Crystal & Symmetry & measured & Theory & Result \\
\hline
ThCN & C2/m & - & hybrid DFT (HSE06) & computed minimum direct energy gap 3.02 eV; ρ$_{calc}$ 8.50 g/cm³; energy relative to the most stable decomposition products 63 meV per atom \\
sodium silver palladium bromide (NaAgPdBr$_6$) & R3 & - & hybrid DFT (HSE06) & computed minimum direct energy gap 1.33 eV \\
strontium actinium iron oxide (Sr$_2$Ac$_2$Fe$_4$O$_{11}$) & P4/mmm & - & DFT (r2SCAN) & computed minimum direct energy gap 1.39 eV \\
Na$_2$MnTeO$_6$ & P2$_1$/c & - & DFT-PBE & computed minimum direct energy gap 0.67 eV \\
bismuth oxide (Bi$_2$O$_3$) & Pnma & Bi2O3 (β, tetragonal, P-421c): band gap = 2.58 eV & DFT (r2SCAN) & computed minimum direct energy gap 2.37 eV \\
Rb2CoPdCl6 & P-3m1 & - & r²SCAN+U+rVV10 & computed minimum direct energy gap 1.11 eV \\
copper scandium sulfide (CuScS$_2$) & P3m1 & smallest direct gap = 2.3 eV (optical absorption) & hybrid DFT (HSE06) & computed minimum direct energy gap 2.67 eV \\
In$_4$As$_2$Se$_3$ & Imm2 & - & hybrid DFT (HSE06) & computed minimum direct energy gap 0.93 eV \\
Tl2PtS2 & Cmc21 & - & r²SCAN+rVV10 & computed minimum direct energy gap 0.81 eV \\
lithium iron tungsten oxide (Li$_2$Fe$_2$WO$_8$) & P1 & - & r²SCAN+U & computed minimum direct energy gap 1.24 eV \\
cobalt manganese fluoride (CoMnF$_8$) & P$\bar{1}$ & - & DFT (r2SCAN) & computed minimum direct energy gap 0.38 eV \\
RbReO4 & I-42m & - & DFT (r2SCAN) & computed minimum direct energy gap 4.76 eV \\
lanthanum tantalate (LaTaO$_4$) & I4$_1$/a & - & hybrid DFT (HSE06) & computed minimum direct energy gap 6.56 eV; ρ$_{calc}$ 7.53 g/cm³; energy relative to the most stable decomposition products 15 meV per atom \\
spinel cadmium thioaluminate & Fd$\bar{3}$m & CdAl2S4 (I-4): band gap = 3.82 eV (single crystal, 295 K, transmittance and reflectance) & DFT-PBE & computed minimum direct energy gap 2.47 eV \\
thallium copper selenide (TlCu$_7$Se$_4$) & Cm & - & hybrid DFT (HSE06) & computed minimum direct energy gap 0.76 eV \\
CdI2-type vanadium(II) bromide & - & - & r²SCAN+U & computed minimum direct energy gap 3.11 eV \\
RbBi3O4I2 & Amm2 & - & DFT (r2SCAN) & computed minimum direct energy gap 2.56 eV \\
K$_5$NiGe$_2$O$_8$ & P$\bar{1}$ & - & r²SCAN+U & computed minimum direct energy gap 2.06 eV \\
O3-sodium chromite & R$\bar{3}$m & - & DFT (r2SCAN) & computed minimum direct energy gap 2.94 eV \\
sodium tetrafluoroberyllate (Na$_2$BeF$_4$) & Fd$\bar{3}$m & - & hybrid DFT (HSE06) & computed minimum direct energy gap 9.46 eV \\
Li$_2$CoOS & P4/mmm & - & DFT (r2SCAN) & computed minimum direct energy gap 1.18 eV \\
lutetium oxychloride (LuOCl) & Pmmn & - & HSE06+D3 & computed minimum direct energy gap 6.68 eV; ρ$_{calc}$ 6.21 g/cm³; energy relative to the most stable decomposition products 72 meV per atom \\
K4BeAs2 & R-3m & - & r²SCAN+rVV10 & computed minimum direct energy gap 1.33 eV \\
LiCoO2 & P-1 & - & hybrid DFT (HSE06) & computed minimum direct energy gap 2.04 eV \\
cubic Cs3Sb & Fm-3m & band gap = 1.6 eV (DO3), density = 4.4 g/cm³ (cubic); Cs3Sb (alloy, Fd-3m): band gap = 1.6 eV (300 K) & HSEsol & computed minimum direct energy gap 1.69 eV; computed electronic band gap E$_g$ with SOC included 1.31 eV; ρ$_{calc}$ 4.67 g/cm³; energy relative to the most stable decomposition products 9 meV per atom \\
cesium sodium tin selenide (CsNaSn$_2$Se$_5$) & Cc & - & DFT-PBEsol & computed minimum direct energy gap 1.03 eV \\
Ba2SnBr3Cl3 & Pnma & - & HSEsol & computed minimum direct energy gap 4.44 eV; ρ$_{calc}$ 4.65 g/cm³; energy relative to the most stable decomposition products 18 meV per atom \\
TlYTe2 & R-3m & - & hybrid DFT (HSE06) & computed minimum direct energy gap 1.92 eV \\
barium fluoride (BaF$_2$) & P4/nmm & BaF2 (Fm-3m): smallest direct gap = 11.0 eV (far-UV reflectance) & hybrid DFT (HSE06) & computed minimum direct energy gap 8.43 eV \\
UO$_2$(OH) & Pna2$_1$ & - & hybrid DFT (HSE06) & computed minimum direct energy gap 3.72 eV \\
barium palladium chloride (BaPdCl$_6$) & C2/c & - & r²SCAN+rVV10 & computed minimum direct energy gap 1.52 eV \\
calcium vanadium oxide (CaV$_2$O$_5$) & Pmmn & - & DFT (r2SCAN) & computed minimum direct energy gap 1.17 eV \\